Computed values

We ran optB86b-vdW on BiInS2 (P63/mmc) and found that its volumetric mass density is 6.18 g cm⁻³, its formation energy ΔE_cp relative to the most competing phases is 64 meV per atom and its density of states at the Fermi level is 0.01 per eV per atom.
When zinc-blende LuN is calculated with DFT-HSE06, the cell volume per atom is 16.8 Å3/atom. In experiments on LuN (Fm-3m), the volume is 13.53 Å³/atom (diffraction).
We ran r2SCAN+rVV10, with independent particles on BiMgRh (F-43m, cubic) and found that its imaginary part of the film's refractive index at 193 nm is 2.06, its index of refraction of the film at 193 nm is 2.13 and its absorber thickness for OD = 3 at λ = 193 nm is 51 nm.
We ran DFT-r2SCAN on Al4Sc (Cmmm, orthorhombic) and found that its hyperbolic bandwidth is 0.00 eV, its chroma C* is 2, its L* colour parameter is 86, its redness (a*) is 0.00, its b* is 2 and its minimum plasma frequency over polarization directions is 4.12 eV.
When In4NSc4 (P4/mmm, tetragonal) is calculated with DFT-r2SCAN, the r2SCAN electron-phonon resistivity at 300 K in the lowest-resistivity direction is 24.81 uOhm cm, the resistivity ratio of the least conductive to the most conductive direction at the r2SCAN level is 1.05, the ρ_ph(77 K) from Ziman's formula with r2SCAN is 3.93 uOhm cm, the phonon-limited (1/ρ)(dρ/dT) at T = 300 K from r2SCAN is 0.366 % per K, the Drude momentum relaxation time at T = 300 K calculated with r²SCAN is 20.0 fs and the ħω_p (r²SCAN) is 3.12 eV.
We ran r2SCAN+rVV10 on AlVO2(OH)2 (C2/m) (temperature: 300) and found that its four-phonon scattering fraction for heat-carrying modes at 300 K from the Boltzmann transport equation with r2SCAN is 3.5 % and its phonon mean free path at which the normalized cumulative κ_L reaches 0.5 (BTE with r2SCAN, T = 300 K) is 79.3 nm.
We ran r2SCAN+U on Cu6O8Sn (Fm-3m, cubic) and found that its magnetization M is 0.00 μ_B/atom.
We ran DFT-r2SCAN on LaFe3CoSb12 (R-3) and found that its volumetric mass density is 7.99 g cm⁻³, its formation energy ΔE_cp relative to the most competing phases is 35 meV per atom and its crystal binding energy relative to isolated atoms is 3.31 eV atom⁻¹.
When LiHf4TiCo5Sb4Te2 (P3m1) is calculated with DFT-r2SCAN, the cell volume per atom is 19.0 Å3/atom.
When CsHgSb (Cmcm, orthorhombic) is calculated with r2SCAN+rVV10, the magnetization M is 0.00 μ_B/atom.
When CoIn5Tb (P4/mmm, tetragonal) is calculated with DFT-r2SCAN, the E_f is -0.32 eV atom⁻¹.
When rock-salt MnN (Fm-3m, cubic) is calculated with DFT-r2SCAN, the shear modulus is 130 GPa and the Young's modulus (Y) is 322 GPa.